[DFT-PBEsol] tetragonal Ta2Co (I4/mcm): formation energy = -0.27 eV/atom
[RPBE] ferroelectric lithium tantalate: formation energy = -2.64 eV/atom [expt.: formation enthalpy -1419.2 kJ/mol (hexagonal, 298 K)]
[DFT-PBE] PtCu2Al2 (C2/m): formation energy = -0.50 eV/atom
[DFT (LDA)] tetragonal InLiO (P4/mmm): formation energy = -1.36 eV/atom
[PET-OMAD-S (machine-learned potential)] Sb4SeS5 (Cm) (remark: doubtful: it includes the strain energy of another functional's geometry): formation energy = -0.25 eV/atom
[MACE-MPA-0 (machine-learned potential)] trigonal HfNbCN (P3m1): formation energy = -1.09 eV/atom
[DFT-PBEsol] orthorhombic ordered Ta0.5Nb0.5N (Pmm2): formation energy = -1.37 eV/atom
[PW91] hexagonal ordered Ta0.5Nb0.5C (P-6m2) (remark: doubtful: it includes the strain energy of another functional's geometry): formation energy = -0.22 eV/atom
[DFT-PBE] monoclinic Mo6C5 (C2/m): formation energy = -0.02 eV/atom
[DFT-PBEsol] orthorhombic W2CrMoO12 (Pmm2): formation energy = -1.93 eV/atom
[PBE+D3(BJ)] trigonal Ag3LiCd2 (P-3m1) (remark: doubtful: it includes the strain energy of another functional's geometry): formation energy = -0.15 eV/atom
[DFT-PBEsol] ThCr2Si2-type BaRu2As2: formation energy = -0.67 eV/atom
[PET-MAD-S 1.6 (machine-learned potential)] cubic CsKMg2F6 (Fm-3m): formation energy = -3.52 eV/atom
[DFT-PBE] Zr2CN (R-3m): formation energy = -1.40 eV/atom
[PET-OMat-S (machine-learned potential)] hexagonal TaW2N3 (P-62m): formation energy = -0.56 eV/atom
[PBE+D3(BJ)] monoclinic ScNbSe4 (P2/m), sheet, 1 layer: formation energy = -0.97 eV/atom
[SevenNet-0 (machine-learned potential)] tetragonal Ni3IrGe2Si2 (I4mm): formation energy = -0.37 eV/atom
[AM05] tetragonal ordered Hf2Al0.25Ga0.75 (P422) (remark: doubtful: it includes the strain energy of another functional's geometry): formation energy = -0.40 eV/atom
[rev-vdW-DF2] orthorhombic platinum silicide (remark: doubtful: it includes the strain energy of another functional's geometry): formation energy = -0.62 eV/atom [expt.: formation enthalpy -120 kJ/mol (298.15 K)]
[AM05] monoclinic BaHfGe2Cl (Cc) (remark: doubtful: it includes the strain energy of another functional's geometry): formation energy = -0.79 eV/atom
[PET-MAD-S 1.6+D3(BJ) (machine-learned potential)] triclinic Cd4Zn2Te5S (P1): formation energy = -0.59 eV/atom
[DFT-PBEsol] monoclinic Y3In2Al2GaN8 (Cm): formation energy = -0.84 eV/atom
[r2SCAN+rVV10] Th3Rh3Al2Ga (Amm2) (remark: doubtful: it includes the strain energy of another functional's geometry): formation energy = -0.95 eV/atom
[rSCAN] AuHg3SO (Pmm2) (remark: doubtful: it includes the strain energy of another functional's geometry): formation energy = -0.04 eV/atom